Calculated properties

A15 V3Si / r2SCAN+SOC / volume: 12.8 Å³ per atom; vs observed: volume 13.30 Å³/atom (diffraction)
Ru6 Ti5 W1 [Immm, orthorhombic] / HISS / volume: 14.2 Å³ per atom
B2 C2 Sr1 [I4/mcm, tetragonal] / HSE06 / volume: 11.8 Å³ per atom
Cr3 Te8 Ti1 [R-3m, rhombohedral] / rev-vdW-DF2 / volume: 26.2 Å³ per atom
Ca6 Co1 Mn2 Ni1 O12 [R32, rhombohedral] / r²SCAN (remark: not the ground state) / volume: 11.5 Å³ per atom
Co1 Cu3 O8 Pd4 [R-3m, rhombohedral] / GGA-PBEsol (remark: doubtful) / volume: 10.7 Å³ per atom
1T-HfSe2 [P-3m1, trigonal] / optPBE-vdW / volume: 26.3 Å³ per atom
Nb1 O7 Y3 [C2221, orthorhombic] / OFR2 / volume: 13.1 Å³ per atom
Ni2 S2 Se1 Sn1 [C2/m, monoclinic] / SevenNet-l3i5 (machine-learned potential) / volume: 19.2 Å³ per atom
Ba2 Sn1 Sr1 Te4 [Amm2, orthorhombic] / r²SCAN / volume: 40.5 Å³ per atom
Fe3 Pd1 Ti4 [P4/mmm, tetragonal] / GGA-PBEsol / volume: 13.2 Å³ per atom
Ge2 N2 S1 [Cmc21, orthorhombic] / HSE06 / volume: 15.8 Å³ per atom
Cd3Hg2Se2Te3 [Cm] / PET-OMAD-S (machine-learned potential) / volume: 31.9 Å³ per atom
RuGeSi [P4/nmm] / r2SCAN+SOC / volume: 15.1 Å³ per atom
Bi4 Te1 Y5 [I4/m, tetragonal] / r²SCAN / volume: 31.2 Å³ per atom
NbCuSe2 [P63mc] / GGA-PBEsol / volume: 18.3 Å³ per atom